Computed values

formula & space group & case & method & remark & result & lab value \\
\hline
Zr4ZnGaC2 & P-6m2 & Nb substituting for Zr (site 1 of 2), 1 in 16 & PET-OMat-S (machine-learned potential) & - & substitutional energy 0.29 eV & - \\
Pb$_4$SnSe$_4$Te & Cm & (0 1 0) slab, 8.7-Å-thick slab & DFT-HSE06 & - & specific surface energy 0.22 J m⁻² & - \\
Bi$_2$Al$_4$O$_9$ & Pbam & germanium substitutional on oxygen (site 3 of 4), on 1 of 18 sublattice sites & DFT-HSE06 & doubtful: it includes the strain energy of another functional's geometry & substitutional energy 9.63 eV & - \\
Hg2GeSiP4 & I-4 & - & DFT-r2SCAN & - & harmonic mean of the directional hole effective masses 0.184 m_0; G$_H$ 43.45 GPa; modulus of elasticity (Hill average) 110.4 GPa; single-crystal elastic constant C11 121.0 GPa; single-crystal elastic constant C12 57.92 GPa; single-crystal elastic constant C13 62.52 GPa & - \\
vanadium dioxide (VO$_2$) & Cmcm & (1 1 0) slab, 14.0-Å-thick slab & WC & doubtful: it includes the strain energy of another functional's geometry & specific surface energy 1.21 J m⁻² & - \\
YInAl$_2$N$_4$ & I$\bar{4}$ & neutral nitrogen vacancy, periodic cell with 40 atoms & DFT-HSE06 & - & calculated largest eigenvalue gap in the neighborhood of the Fermi level 1.291 eV; calculated occupied-unoccupied gap 0.815 eV; total spin moment per cell 1 μ_B; largest single-site spin moment (m$_{max}$) 0.056 μ_B & - \\
Ni3Sn-type Ti$_3$In & - & - & BEEF-vdW & - & density of states within about 0.4 eV of the Fermi energy 1.322 states/eV per atom & - \\
Ir2ZnGa & Cmmm & - & optB88-vdW & - & density of states within about 0.4 eV of the Fermi energy 0.266 states/eV per atom & - \\
K2InTiCl6 & R-3 & - & MACE-MPA-0 (machine-learned potential) & - & compression modulus 18 GPa & - \\
Zr$_5$GaSn$_2$ & I4/mcm & (1 0 0) slab, 11.1-Å-thick slab & DFT-HSE06 & - & density of states within about 0.2 eV of the Fermi energy 0.790 states/eV per atom & - \\
scheelite-type yttrium orthovanadate & I4$_1$/a & - & DFT-r2SCAN & - & unit-cell edge length a 5.027 angstrom; unit-cell parameter c 11.21 angstrom & a = 5.04, c = 11.24 Å (powder, X-ray diffraction) \\
BaMgPt2Al & I-4m2 & Pd substituting for Pt, 1 in 10 & DFT-PBEsol & - & density of states within about 0.4 eV of the Fermi energy 0.448 states/eV per atom & - \\